| Compound | Symmetry | Case | Method | Remark | Result | measured |
|---|---|---|---|---|---|---|
| cubic BaFeO3 | - | AFM stacking of FM (111) layers | BLYP | - | atomic volume 13.1 Å³/atom | BaFeO3 (R3m): volume 13.08 Å³/atom (293 K, diffraction) |
| Pb2GeSiO8 | #35 | (010) plane strained biaxially by +0.5% | GGA-PBEsol | - | distance from Ge to its farthest first-shell neighbor 1.995 Å; ε_zz (z normal to the (010) plane) -0.196 % | - |
| α-Bi2SeO5 | - | (100) plane strained biaxially by -3% | r2SCAN+D3(BJ) | - | distance from O to its farthest first-shell neighbor 2.428 Å; ε_zz (z normal to the (100) plane) 2.751 % | - |
| NiCu2 | #71 | - | r²SCAN | doubtful: it includes the strain energy of another functional's geometry | E_f 0.04 eV per atom | - |
| β-tridymite silicon dioxide | #194 | (0001) plane strained biaxially by +2.4% | GLLB-SC | - | calculated lowest direct bandgap 9.544 eV | unstrained SiO2 (P42/mnm): optical gap 8.75 eV (single crystal, 290 K, optical absorption threshold) |
| trigonal tellurium | #152 | - | PBE+D3(BJ) | - | lowest zone-center optical phonon frequency (negative if imaginary) 78.20 cm-1 | - |
| CuAl4 | #166 | - | MACE-MPA-0 (machine-learned potential) | - | c44 31.61 GPa | - |
| PbO | - | sheet, +0.75% biaxial strain in its plane | GGA-PBEsol | - | calculated electronic band gap 2.53 eV | - |
| KLaZrTiO6 | #10 | - | MACE-MPA-0 (machine-learned potential) | - | lowest zone-center optical phonon frequency (negative if imaginary) -237.1 cm-1 | - |
| FeBr2 (ferrous bromide) | - | sheet, cell parameters taken from FeCl2 | GGA-PBE | - | net magnetization 1.33 Bohr magnetons per atom | - |
| BaSrHf2O6 | I-42m | - | GGA-PBEsol | doubtful | atomic volume 14.0 Å³/atom | - |
| Li2MnF4 | #65 | (001) plane strained biaxially by -2% | GGA-PBEsol | - | distance from Li to its farthest first-shell neighbor 1.909 Å; ε_zz (z normal to the (001) plane) 1.905 % | - |
| TiVO4 | P-421m | +0.5% biaxial strain in the (001) plane | LAK | - | DOS near E_F (about ±0.4 eV) 0.241 states/eV per atom; spin polarization around the Fermi energy 99.37 %; largest local spin magnetic moment μ_spin 0.989 μB | - |
| Ru4GeSi3 | R3 | - | r2SCAN+rVV10 | doubtful: it includes the strain energy of another functional's geometry | E_f -0.55 eV per atom | - |
| cubic perovskite BaMoO3 | #221 | - | GGA-PBE | - | atomic volume 13.4 Å³/atom | - |
| Ga3AlN3Sb | #156 | - | MACE-MPA-0 (machine-learned potential) | doubtful: it relaxed to a cell whose proportions differ from the given one's by over 8% | lowest zone-center optical phonon frequency (negative if imaginary) 46.81 cm-1 | - |
| CoCu | #187 | - | GGA-PBEsol | - | net magnetization 0.84 Bohr magnetons per atom | - |
| chalcopyrite copper gallium selenide | #122 | (001) plane strained biaxially by +3% | GGA-PBE | without LO-TO splitting | maximum zone-center phonon frequency (no LO-TO splitting) 221 cm-1 | unstrained CuGaSe2 (chalcopyrite, I-42d): highest zone-centre phonon 273 cm⁻¹ (single crystal, E mode, Raman) |
| rutile VO2 | P42/mnm | -1% uniaxial strain along [001] | GGA-PBEsol | - | DOS near E_F (about ±0.2 eV) 0.514 states/eV per atom; spin polarization around the Fermi energy 74.62 %; largest local spin magnetic moment μ_spin 0.989 μB; energy relative to the unstrained structure 1.124 meV atom⁻¹; uniaxial stress (+ tensile, − compressive) -3.428 GPa | - |
| YGaAlN3 | #1 | - | GGA-PBE | doubtful: it includes the strain energy of another functional's geometry | E − E(Cc ordering) 1.732 meV atom⁻¹ | - |
| Li5CrSi2O8 | #5 | - | PBE+U | - | atomic volume 10.9 Å³/atom | - |
| W2B | Pbcn | on the lattice of W2C | r²SCAN | - | DOS near E_F (about ±0.4 eV) 0.378 states/eV per atom | - |
| CrNiSe2 | #164 | - | MACE-MPA-0 (machine-learned potential) | - | E_f -0.28 eV per atom | - |
| Au3In3N2Bi2 | #99 | - | r²SCAN | - | DOS near E_F (about ±0.2 eV) 0.395 states/eV per atom | - |